First-principles data

DFT-LDA run on vacancy-ordered double perovskite cesium hexachloroplatinate [Fm-3m, No. 225] finished: V/N = 26.5 Å3/atom [lab value: volume = 29.41 Å³/atom (diffraction)]
AM05 run on SnGeP2 [I-42d, No. 122] finished: V/N = 22.2 Å3/atom